Simulation summary

Task: estimate the SevenNet-0 (machine-learned potential) result for tetragonal YZnSn2 (space group P4/nmm).
Answer: lowest optical phonon at the zone centre (negative if imaginary) 17.24 cm⁻¹

Task: estimate the DFT-r2SCAN result for rhombohedral Mg6ZnO7 (space group R-3m) (at 2 GPa).
Answer: lattice constant a 2.964 Å, lattice constant c 50.80 Å, density 4.165 g/cm³, mean distance to the nearest neighbour 2.091 Å, shortest distance from O to its first shell of neighbours 2.078 Å and longest distance from O to its first shell of neighbours 2.127 Å

Task: estimate the PET-OMat-S (machine-learned potential) result for orthorhombic Nb2VAlN2 (space group Imm2).
Answer: energy of formation -0.6 eV/atom

Task: estimate the DFT-HSE06 result for cubic FeIr7 (space group Fm-3m) (at 5 GPa) (remark: not the ground state).
Answer: net moment 0.6 μB/atom

Q: What does r2SCAN+rVV10 give for monoclinic ordered Rb0.5Na0.5IO3 (space group Pm)?
A: The computed smallest direct gap is 2.823 eV.

Task: estimate the HSEsol result for tetragonal Zr2Pd3Ag (space group P4mm).
Answer: volume 17 Å³/atom

Q: What does PET-OMat-S+D3(BJ) (machine-learned potential) give for tetragonal MgAg2SiS4 (space group I-42m) (at 2 GPa)?
A: The volume is 21 Å³/atom.

Task: estimate the DFT-PBEsol result for NaScSe2 (space group R3m).
Answer: static permittivity 17

Q: What does r2SCAN+rVV10 give for rhombohedral Sb2Se2Te (space group R3m)?
A: The volume is 29 Å³/atom.
As measured, it has a volume of 28.79 Å³/atom (diffraction).

Q: What does DFT-PBEsol give for CoNiGeSi (space group Pmn21)?
A: The energy of formation is -0.5 eV/atom.

Task: estimate the rSCAN result for AuAgZn2 (space group Fm-3m).
Answer: volume 16 Å³/atom
In experiments on it, the volume is 15.60 Å³/atom (diffraction).

Task: estimate the PET-OMAD-S (machine-learned potential) result for monoclinic Lu2Sc4Bi3Te3 (space group C2/m).
Answer: elastic Debye temperature 184.7 K

Task: estimate the DFT-PBEsol result for PtNO2F6 (space group Cmmm) (at 1.5 GPa).
Answer: density of states within about 0.2 eV of the Fermi level 0.647 states/eV per atom, spin polarisation near the Fermi level -72.30 % and largest spin moment on one atom 0.450 μB

Task: estimate the DFT-r2SCAN result for orthorhombic ordered Cd0.2Mg0.8S0.2Se0.8 (space group Imm2) (remark: without LO-TO splitting).
Answer: top optical phonon 358 cm-1

Q: What does r2SCAN+rVV10 give for AgCuAl2Te4 (space group I-42m)?
A: The energy of formation is -0.4 eV/atom.

Q: What does DFT-r2SCAN give for triclinic RbAlBrCl5 (space group P1) (remark: doubtful)?
A: The mean electron mass is 3.20 m_e.

Task: estimate the BEEF-vdW result for monoclinic Ba2GeS2Se2 (space group P2_1/m).
Answer: mean electron mass 0.49 m_e

Task: estimate the DFT-HSE06 result for rhombohedral ordered Mg0.8Zn0.2S0.4Te0.6 (space group R3m).
Answer: mean electron mass 0.21 m_e

Q: What does DFT (LDA) give for tetragonal WTa2Pt (space group P4/mmm)?
A: The elastic Debye temperature is 285.2 K.

Task: estimate the DFT-HSE06 result for monoclinic NaLiZrSe3 (space group C2/m) (+1.6% (001) biaxial strain).
Answer: longest distance from Se to its first shell of neighbours 3.000 Å and strain normal to the (001) plane -0.942 %

Q: What does DFT-HSE06 give for tetragonal ZrCo2As2 (space group I4/mmm) (using the ZrCo2P2 cell parameters)?
A: The computed band gap is 0.0 eV.

Task: estimate the DFT (LDA) result for orthorhombic TiTaB2 (space group Amm2).
Answer: computed band gap 0.0 eV

Task: estimate the r2SCAN+D3(BJ) result for tetragonal Fr2CdH4 (space group I4/mmm).
Answer: volume 21 Å³/atom

Q: What does RPA@PBEsol give for cubic HfMnPdRh (space group F-43m) (remark: doubtful: it includes the strain energy of another functional's geometry)?
A: The energy of formation is -0.6 eV/atom.

Task: estimate the DFT-r2SCAN result for trigonal InGaAlP3 (space group P3m1) (+0.5% (0001) biaxial strain) (remark: without LO-TO splitting).
Answer: top optical phonon 440 cm-1

Q: What does DFT-PBEsol give for monoclinic MgAuGaSe3 (space group Cm)?
A: The energy of formation is -0.6 eV/atom.

Q: What does DFT-PBEsol give for orthorhombic ZrNbO4F (space group P222_1) (remark: doubtful)?
A: The mean electron mass is 1.70 m_e.

Q: What does DFT (LDA) give for cubic ZrCo3B (space group Pm-3m) (using the ZrRh3B cell parameters)?
A: The net moment is 0.0 μB/atom.

Q: What does DFT-PBEsol give for cubic NbRu2Al (space group Fm-3m) (uniaxially strained by +1.5% along [111])?
A: The lowest optical phonon at the zone centre (negative if imaginary) is 194.4 cm⁻¹.

Task: estimate the optB88-vdW result for triclinic ordered AuSI0.75Br0.25 (space group P1).
Answer: energy of formation -0.2 eV/atom

Q: What does GFN1-xTB (tight binding) give for monoclinic TiB3N4 (space group Pm)?
A: The lowest optical phonon at the zone centre (negative if imaginary) is 185.2 cm⁻¹.

Task: estimate the DFT-PBEsol result for orthorhombic PtBiTe (space group Pmn2_1) (uniaxially strained by +1.6% along [001]).
Answer: density of states within about 0.2 eV of the Fermi level 0.530 states/eV per atom, energy relative to the unstrained cell 1.950 meV/atom and uniaxial stress, positive in tension 1.467 GPa